Calculated properties

RuPSe (space group P2_1/c, no. 14), pressurized to 9 GPa; PBEsol; cell volume per atom: 15 Å^3/atom
Cd2Zn3S2Te3 (space group R3m, no. 160), (0001)-plane biaxial strain: +1.6%; PBEsol; cell volume per atom: 27 Å^3/atom
BaHgAsH (space group P4/nmm, no. 129); mBEEF (remark: doubtful: it relaxed to a cell whose proportions differ from the given one's by over 8%); cell volume per atom: 24 Å^3/atom
Ca3Zn3S5Se (space group P3m1, no. 156); PBEsol; cell volume per atom: 25 Å^3/atom
GaAl2P2As (space group P3m1, no. 156), +2% uniaxial strain parallel to [11-20]; GFN1-xTB (tight binding); cell volume per atom: 22 Å^3/atom
LiMgLaPd2 (space group I-4m2, no. 119), +1.6% uniaxial strain parallel to [100]; HSE06; cell volume per atom: 21 Å^3/atom
alpha-quartz SiO2 (space group P3221), +0.5% uniaxial strain along [0001]; LDA; cell volume per atom: 12 Å^3/atom [measured: unstrained SiO2 (P3221): volume 12.56 Å³/atom (diffraction)]
W3Ta8Mo (space group Immm), at 8 GPa; PBEsol; cell volume per atom: 16 Å^3/atom